Calculated properties

With hybrid DFT (HSE06), we obtain for ScPd2CuGa2 in P-3m1 a calculated band gap of 0.0 eV. Calculations on trigonal Cu2 Mg1 Pd3 in P-3m1, trigonal (in the unit cell of Pd3AgCu2) with MS0 yield a calculated band gap of 0.0 eV. As measured, unstrained TiSi (Pnma) has a band gap of 0 eV (metallic, no gap). With v2-sregTM, we obtain for FeB-type TiSi ((100) biaxial strain, ε_∥ = +1.6%, ε_⊥ = 0) a calculated band gap of 0.0 eV. With DSH, we obtain for tetragonal Al2 Ga1 In1 N4 in P-42m, tetragonal (ε_biax = -1% in the (001) plane) a calculated band gap of 3.5 eV. With hybrid DFT (HSE06), we obtain for trigonal Al2 La1 Si2 Y1 in P-3m1, trigonal a calculated band gap of 0.0 eV. Calculations on tetragonal Ti1 Zr1 in I4/mmm, tetragonal with rev-vdW-DF2 yield a calculated band gap of 0.0 eV. As measured, Al0.75Ga0.25N (alloy, wurtzite, P63mc) has a band gap of 5.25 eV (film, 300 K, deep-UV photoluminescence). With evGW0@r2SCAN, we obtain for GaAl3N4 in P-43m (+1.5% biaxial strain in the (001) plane) a calculated band gap of 4.9 eV. Calculations on gamma′-TaCo3 ((001) biaxial strain, ε_∥ = +1.5%, ε_⊥ = 0) with PBEsol+DMFT yield a calculated band gap of 0.0 eV.